| formula | space group | system | theory | remark | result | measured |
|---|---|---|---|---|---|---|
| trigonal PdNa2C2 | P-3m1 | - | HSE06 | - | calculated smallest direct gap 1.766 eV | smallest direct gap = 2.09 eV (powder, diffuse reflectance) |
| orthorhombic CGe2Si2 | Imm2 | - | HSE06 | - | volume 16.8 Å^3/atom | - |
| monoclinic Bi2GaInS2 | Cm | +3.38% shear strain between [001] and [010] | LDA | without LO-TO splitting | highest phonon wavenumber at q = 0 (without LO–TO splitting) 287 1/cm | - |
| tetragonal CdSnSe2 | P-4m2 | - | HSE06 | - | crystallographic density D_x 4.867 g/cm3; mean nearest-neighbour (NN) spacing 2.760 Å; lattice parameter a 4.432 Å; c-axis lattice parameter 13.52 Å; mean bond length between the Sn site and its 4 nearest neighbours 2.903 Å | - |
| ScSeCl | Pmmn | - | r2SCAN+rVV10+SOC | - | calculated electronic band gap 1.64 eV | - |
| Ru3Al5 | Pmm2 | - | PBEsol | - | crystallographic density D_x 6.447 g/cm3; mean nearest-neighbour (NN) spacing 2.539 Å; lattice parameter a 2.955 Å; unit-cell parameter b 7.177 Å; c-axis lattice parameter 5.321 Å; mean bond length between the Ru site and its 12 nearest neighbours 2.717 Å | - |
| orthorhombic Ag3NaRb2Cs2S4 | Fmm2 | - | PET-OMat-S (machine-learned potential) | - | formation energy per atom -0.72 eV atom⁻¹ | - |
| Pb3GeS4 | R-3m | - | mBJ | - | calculated smallest direct gap 0.894 eV | - |
| TiTaC2 | P-3m1 | - | PBEsol | - | volume 10.5 Å^3/atom | - |
| rhombohedral ZrLaN2 | R-3m | on the lattice of YZrN2 | optB86b-vdW | - | near-Fermi-level density of states (DOS, window half-width ≈ 0.2 eV) 0.233 states/eV per atom; average Fermi velocity 8.067 10⁵ m/s | - |
| monoclinic Sn5GeSi3C | Cm | -4.5% biaxial strain in the (001) plane, other dimensions held | r2SCAN | - | calculated electronic band gap 0.00 eV | - |
| cubic LiPd7 | Fm-3m | - | PBEsol | without LO-TO splitting | highest phonon wavenumber at q = 0 (without LO–TO splitting) 345 1/cm | - |
| tetragonal SnGaAlMgAs4 | I-4 | at 2 GPa | PBEsol | - | lowest Γ-point phonon frequency excluding acoustic modes (imaginary reported as negative) 60.57 1/cm | - |
| Mg2YPd2 | I4/mmm | - | LDA | - | volume 19.1 Å^3/atom | - |
| orthorhombic Bi2CdBa2 | Cmc21 | - | r2SCAN | without LO-TO splitting | highest phonon wavenumber at q = 0 (without LO–TO splitting) 114 1/cm | - |
| tetragonal AlZnZr2 | P4/mmm | - | optPBE-vdW | - | near-Fermi-level density of states (DOS, window half-width ≈ 0.2 eV) 0.828 states/eV per atom; average Fermi velocity 3.282 10⁵ m/s | - |